formula, space group, case, theory, result, measured
Pb2Cd2SeTe3, Pm, -, r²SCAN, a 7.722 Å; cell parameter along the b axis 4.463 Å; unit cell dimension c 8.487 Å; density ρ 6.554 g/cc; mean nearest-neighbour distance 2.840 Å; lattice angle β of the conventional cell 107.5 deg, -
ReB2-type ruthenium diboride, -, +1% [0001] uniaxial strain, r²SCAN, a 2.904 Å; unit cell dimension c 7.318 Å; density ρ 7.622 g/cc; mean nearest-neighbour distance 1.965 Å; shortest center-to-vertex distance in the Ru coordination polyhedron 2.211 Å; distance from Ru to its farthest first-shell neighbor 2.216 Å, unstrained RuB2 (Pmmn): density 7.567 g/cm³ (X-ray)
orthorhombic copper germanium selenide, Imm2, +1% (010) biaxial strain, r²SCAN, a 4.027 Å; cell parameter along the b axis 11.64 Å; unit cell dimension c 5.593 Å; density ρ 5.531 g/cc; mean nearest-neighbour distance 2.395 Å; shortest center-to-vertex distance in the Se coordination polyhedron 2.380 Å, "Cu2GeSe3 (Imm2): a = 5.589, c = 5.485 Å (298 K, on the paper's own axes); unstrained Cu2GeSe3 (Imm2): density 5.57 g/cm³"
LiNbO3-type zinc metastannate, -, -, r²SCAN, a 5.270 Å; unit cell dimension c 14.02 Å; density ρ 6.857 g/cc; mean nearest-neighbour distance 2.002 Å; avg. distance from Zn to its 3 NNs 1.992 Å, "a = 5.262, c = 14.003 Å (powder)"
hexagonal RbZnP, P63/mmc, -, HSE, a 4.113 Å; unit cell dimension c 10.89 Å; density ρ 3.785 g/cc; mean nearest-neighbour distance 2.787 Å, -
Ag2B2SeTe3, C2, -, r²SCAN, a 11.39 Å; cell parameter along the b axis 6.153 Å; unit cell dimension c 5.954 Å; density ρ 6.343 g/cc; mean nearest-neighbour distance 2.320 Å; lattice angle β of the conventional cell 118.7 deg, -
tetragonal Ba3Mn2S6, I4/mmm, -, r²SCAN, a 4.702 Å; unit cell dimension c 25.45 Å; density ρ 4.215 g/cc; mean nearest-neighbour distance 2.588 Å, -
cubic TaIrSi, F-43m, -3% [111] uniaxial strain, r²SCAN, a 5.898 Å; density ρ 13.01 g/cc; mean nearest-neighbour distance 2.511 Å; shortest center-to-vertex distance in the Ta coordination polyhedron 2.523 Å; distance from Ta to its farthest first-shell neighbor 2.564 Å; mean transverse strain ε_trans 0.873 %, -
tetragonal Ba2IrZnN, P4/mmm, +2% [110] uniaxial strain, r²SCAN, a 5.826 Å; unit cell dimension c 3.766 Å; density ρ 7.098 g/cc; mean nearest-neighbour distance 2.612 Å; shortest center-to-vertex distance in the Ba coordination polyhedron 2.913 Å; distance from Ba to its farthest first-shell neighbor 2.913 Å, -
NaGaSi, P63/mmc, -, HSE, a 4.111 Å; unit cell dimension c 9.404 Å; density ρ 2.914 g/cc; mean nearest-neighbour distance 2.696 Å, -
KHS, P21/m, -, r²SCAN, a 4.353 Å; cell parameter along the b axis 4.930 Å; unit cell dimension c 6.588 Å; density ρ 1.726 g/cc; mean nearest-neighbour distance 1.874 Å; lattice angle β of the conventional cell 100.8 deg, "a = 4.306, b = 4.91, c = 6.538 Å (4 K, neutron powder diffraction, on the paper's own axes); KHS (hexagonal, R-3m): density 1.69 g/cm³ (298 K)"
monoclinic SnHf2S2Se4, C2, -, r²SCAN+rVV10, a 6.455 Å; cell parameter along the b axis 11.26 Å; unit cell dimension c 6.206 Å; density ρ 6.300 g/cc; mean nearest-neighbour distance 2.606 Å; lattice angle β of the conventional cell 90.06 deg, -